DFT results

Q: What does MACE-MPA-0+D3(BJ) (machine-learned potential) give for LuO₈Ta₂Y [P2]?
A: The K0 is 136 GPa.

Q: What does PBE+D3(BJ) give for MoSe₂Te₂W [P-6m2] (+0.5% biaxial strain in the (0001) plane)?
A: The computed electronic band gap is 0.49 eV.

In experiments on CrN (Fm-3m), the ordered moment is 2.4 μB (for Cr, in the orthorhombic phase below the Néel point, by neutron diffraction).
Task: estimate the PBE result for rock-salt CrN (remark: not the ground state).
Answer: DOS within ~0.2 eV of EF 1.167 states/eV per atom, ⟨vF⟩ 2.141 10⁵ m/s, spin polarisation in the vicinity of the Fermi level 71.51 % and largest local magnetic moment (spin contribution) 2.300 μ_B

Q: What does PBEsol give for AlInO₃ [R3c] (+1.5% uniaxial strain along [1-100], other dimensions held)?
A: The nearest-neighbor distance averaged over all atoms is 1.942 Å, the shortest O–neighbor distance in the first coordination shell is 1.894 Å and the maximum first-shell O–neighbour separation r_max is 2.300 Å.

Q: What does HSEsol give for MgCd5S3Se3 [Pm]?
A: The computed electronic band gap is 1.93 eV.

Q: What does PBE give for Ti3NbCo8 [P-4m2]?
A: The DOS within ~0.4 eV of EF is 1.412 states/eV per atom.

Task: estimate the LDA result for a nanosheet of BiSbSe₃.
Answer: average in-plane Young's modulus Y2D 70.74 N/m

Q: What does PET-OMat-S (machine-learned potential) give for NaLaHf2O6 [I-42m]?
A: The mean atomic volume is 13.5 Å³/atom.